We ran HSE06 on imiterite (Ag2HgS2) in P21/c and found that its lattice constant a is 4.123 Å, its lattice constant b is 7.985 Å, its lattice constant c is 6.775 Å, its density is 7.577 g/cm³, its mean distance to the nearest neighbour is 2.438 Å and its β of the conventional cell is 109.2 °. When it is measured, a = 4.039, b = 8.005, c = 6.581 Å (diffraction, on the paper's own axes) and the density is 7.846 g/cm³ (imiterite, calculated from cell, X-ray).
When Mn substituting for Co in Sc3Co2Ga in P4/mmm (1 in 8) is calculated with PBEsol, the lattice constant a is 3.134 Å, the lattice constant c is 9.658 Å, the mean distance from the doped site to its 8 nearest neighbours is 2.677 Å and the change in volume per atom is 0.100 %.
We ran r2SCAN on the S_As defect (site 2 of 3) in Al₃In₄P₄As₃ in Cm, #8 (1 out of 9) and found that its lattice constant a is 7.100 Å, its lattice constant b is 4.093 Å, its lattice constant c is 23.65 Å, its mean distance from the doped site to its 4 nearest neighbours is 2.557 Å and its change in volume per atom is -0.226 %.
We ran r2SCAN on the I_S defect in InS in Pnnm, #58 (1 out of 16) and found that its lattice constant a is 4.586 Å, its lattice constant b is 10.93 Å, its lattice constant c is 4.001 Å, its mean distance from the doped site to its 3 nearest neighbours is 3.052 Å and its change in volume per atom is 0.986 %.
When InCsBr₃ in R3̄, #148 is calculated with PBEsol, the lattice constant a is 8.115 Å, the lattice constant c is 19.29 Å, the density is 4.415 g/cm³, the mean distance to the nearest neighbour is 2.937 Å and the shortest distance between two atoms is 2.701 Å.
We ran r2SCAN on Al₄GaIr in Fddd, #70 and found that its lattice constant a is 8.413 Å, its lattice constant b is 8.437 Å and its lattice constant c is 11.81 Å.
We ran rev-vdW-DF2 on P in P-3m1 and found that its lattice constant a is 3.298 Å, its lattice constant c is 4.080 Å, its density is 2.676 g/cm³, its mean distance to the nearest neighbour is 2.274 Å and its mean spacing of the layers is 4.080 Å. In experiments on P (P4 molecular solid), the density is 1.82 g/cm³ (298 K).
When FeHf₆Se₂ in P31m, #157 is calculated with r2SCAN, the lattice constant a is 7.477 Å and the lattice constant c is 3.460 Å.